r2SCAN predicts that W$_{6}$NbMnSr$_{24}$N$_{32}$ (11$\bar{1}$) (P1) (spin-unpolarized) (remark: may be polar) has a surface energy of 0.97 J/m². r2SCAN predicts that WKO$_{3}$ (11$\bar{2}$0) (P6$_{3}$/mmc) has a work function of 3.38 eV. r2SCAN predicts that AlSc$_{3}$O$_{6}$ (R3) has a shear modulus of 97 GPa and a Young's modulus of 251 GPa. r2SCAN+rVV10 predicts that SnNiLi$_{2}$ (F$\bar{4}$3m) has a calculated band gap of 0.00 eV. HSE06 with spin-orbit coupling where it matters, over all directions predicts that Sn(SO4)2 (Pa-3) (carriers: electrons) has a mean electron mass of 0.38 electron masses. r2SCAN+rVV10 predicts that PtBa$_{3}$O (210) (Pm$\bar{3}$m) (remark: perhaps lowered by a distortion) has a surface energy of 0.27 J/m². r2SCAN predicts that SnFeV (F$\bar{4}$3m) has a volume of 17.7 Å³ per atom. r2SCAN gives Au$_{2}$Mo$_{3}$Si$_{6}$ (Immm) an energy of formation of -0.26 eV per atom. r2SCAN predicts that Hf6O11S (P21/c) has a bulk modulus of 190 GPa. r2SCAN gives W$_{2}$Mg$_{5}$N$_{7}$ (P$\bar{1}$) a shear modulus of 142 GPa and a Young's modulus of 335 GPa. r2SCAN gives LiBa2BiSe (P63/mmc) a density of 5.44 g/cm³, an energy above competing phases of 13 meV/atom and a cohesive energy of 3.66 eV/atom. r2SCAN gives NaTe$_{2}$ (101) (I4/mcm) a surface energy of 0.13 J/m². r2SCAN gives Sn$_{3}$Ti$_{9}$Hf$_{3}$C$_{8}$As$_{3}$ (Pm) a density of 7.25 g/cm³, an energy above competing phases of 86 meV/atom, a cohesive energy of 6.25 eV/atom and a states at Fermi level of 0.35 per eV per atom. r2SCAN gives Mn4GaB4 (Immm) a density of 6.61 g/cm³, an energy above competing phases of 84 meV/atom, a cohesive energy of 4.82 eV/atom and a states at Fermi level of 0.34 per eV per atom. r2SCAN predicts that LuCuS2 (P63mc) has a volume of 19.4 Å³ per atom. When LuCuS2 (Pnma) is measured, the volume is 20.06 Å³/atom (diffraction). r2SCAN gives Ni$_{4}$ScAs$_{2}$ (R$\bar{3}$m) a volume of 13.4 Å³ per atom.